DFT results

We ran GGA-PBEsol on the (110) surface of tetragonal LaVO4 [I41/amd] (7.9 Å film) and found that its CBM depth below vacuum is 4.27 eV.
When a film with its surfaces parallel to the (100) planes of magnesium zinc telluride (MgZn<sub>2</sub>Te<sub>3</sub>) (roughly 11 Å in thickness, corresponding to a {110} face of the cubic parent) is calculated with HSE, the CBM depth below vacuum is 3.08 eV.
When a (11-20)-oriented surface of gallium aluminum arsenide (Ga<sub>2</sub>AlAs<sub>3</sub>) [P3m1] (6.0 Å thick film) is calculated with PBE+D3(BJ), the CBM depth below vacuum is 4.87 eV.
When a phosphorus-for-sulfur substitution (P<sub>S</sub>) in a sheet of indium(II) sulfide (x_P = 12.5%) is calculated with r²SCAN (remark: doubtful), the CBM depth below vacuum is 5.88 eV.
When the rock-salt magnesium monoxide (110) surface (6.0 Å thick film) is calculated with PBE0@PBE, the CBM depth below vacuum is 2.20 eV. Measurements on MgO (Fm-3m) find an electron affinity of 0.85 eV.
We ran r2SCAN+D3(BJ) on an isolated sheet of γ-gallium monoselenide (number of layers: 1) and found that its CBM depth below vacuum is 3.49 eV. Experimentally, GaSe (phase not stated) has an electron affinity of 3.35 eV.
When the ordered ZnS<sub>0.5</sub>Te<sub>0.5</sub> (11-20) surface [R3m] (8.1 Å thick film) is calculated with GGA-PBEsol, the CBM depth below vacuum is 3.61 eV.
We ran r²SCAN on the dipotassium monosulfide (111) surface [Fm-3m] (8.6 Å thick film) and found that its CBM depth below vacuum is 0.81 eV.
When the (11-20) surface of Sn2GeSi [R3m] (8.6 Å film, hydrogen-capped) is calculated with HSE, the CBM depth below vacuum is 3.26 eV.
When the hafnium oxysulfide (001) surface [P2<sub>1</sub>3] (11.3 Å thick film) is calculated with LDA, the CBM depth below vacuum is 3.20 eV.
When an isolated sheet of InSb<sub>3</sub>SeTe<sub>5</sub> [Pm] (2 monolayers) is calculated with PBE+D3(BJ) (remark: doubtful), the CBM depth below vacuum is 4.58 eV.
We ran r2SCAN+rVV10 on an isolated sheet of titanium iron iodide (TiFeI<sub>6</sub>) [R3] (2 monolayers) and found that its CBM depth below vacuum is 5.21 eV.
We ran LDA on an isolated sheet of GST-124 [R3m] (number of layers: 1) (remark: doubtful) and found that its CBM depth below vacuum is 4.35 eV.
We ran r2SCAN+rVV10 on a (001)-oriented surface of wulfenite (lead molybdenum oxide) [I4<sub>1</sub>/a] (9.2 Å thick film) and found that its CBM depth below vacuum is 4.35 eV.
We ran HSE on a sheet of Sb2Se3 [Pnma] (1 layer) and found that its CBM depth below vacuum is 4.21 eV. In the lab, Sb2Se3 (Pnma) shows an electron affinity of 4.15 eV.
When the (11-20) surface of NbSiC2 [P3m1] (4.8 Å film) is calculated with GGA-PBE, the CBM depth below vacuum is 4.30 eV.
We ran r²SCAN on the ordered HgS<sub>0.5</sub>Te<sub>0.5</sub> (11-20) surface [R3m] (8.8 Å thick film) and found that its CBM depth below vacuum is 4.40 eV.
We ran rev-vdW-DF2 on a freestanding sheet of GeBiSbTe4 [R3m, rhombohedral] (1L nanosheet) and found that its CBM depth below vacuum is 4.36 eV.
We ran PBE+D3(BJ) on an isolated sheet of BiSbTe<sub>3</sub> [R3m] (3 monolayers) (remark: doubtful) and found that its CBM depth below vacuum is 4.45 eV.
We ran HSE06@PBE on an isolated sheet of bismuth tellurium chloride [P6<sub>3</sub>mc] (2 monolayers) (remark: doubtful) and found that its CBM depth below vacuum is 5.55 eV.
When the zinc-blende Sn<sub>0.5</sub>Ge<sub>0.5</sub> (110) surface (hydrogen-terminated film, 8.8 Å thick) is calculated with GGA-PBE, the CBM depth below vacuum is 4.00 eV.
We ran GGA-PBEsol on a sheet of Ga6TeSe5 (remark: doubtful) and found that its CBM depth below vacuum is 3.69 eV.
When the ZrSiC<sub>2</sub> (11-20) surface [P6<sub>3</sub>mc] (8.3 Å thick film) is calculated with GGA-PBE, the CBM depth below vacuum is 2.73 eV.
When an isolated sheet of magnesium tin oxide (MgSn<sub>5</sub>O<sub>6</sub>) [Pmm2] (number of layers: 1) is calculated with rVV10 (remark: doubtful: it relaxed to a cell whose proportions differ from the given one's by over 8%), the CBM depth below vacuum is 2.86 eV.
We ran GGA-PBE on the (010) surface of fergusonite YNbO4 [C2/c] (5.5 Å film) and found that its CBM depth below vacuum is 3.03 eV.
When the ordered Hf<sub>0.5</sub>Zr<sub>0.5</sub>O<sub>2</sub> (001) surface [P2<sub>1</sub>/c] (10.7 Å thick film) is calculated with HSE03, the CBM depth below vacuum is 2.60 eV.
When a sheet of tetradymite (Bi2Te2S) [R-3m] (2 layers) is calculated with optB88-vdW, the CBM depth below vacuum is 4.82 eV.
We ran PBE0@PBE on the (010) surface of PbCd4S5 [C2/m] (5.8 Å film) (remark: doubtful) and found that its CBM depth below vacuum is 4.32 eV.
We ran PBEsol+D3 on the Cd<sub>2</sub>PI (11-20) surface [P3m1] (6.5 Å thick film) and found that its CBM depth below vacuum is 3.88 eV.
We ran PBE+D3(BJ) on a sheet of HfPt2Se6 [C2/m] (1 layer) and found that its CBM depth below vacuum is 4.43 eV.
When an isolated sheet of monoclinic indium(II) selenide (2 monolayers) is calculated with HSE06@PBE, the CBM depth below vacuum is 3.74 eV. In the lab, InSe (layered, R3m) shows an electron affinity of 4.45 eV (few layers).
We ran PBE+D3 on the Ga<sub>2</sub>AlP<sub>2</sub>Sb (11-20) surface [P3m1] (6.0 Å thick film) and found that its CBM depth below vacuum is 4.76 eV.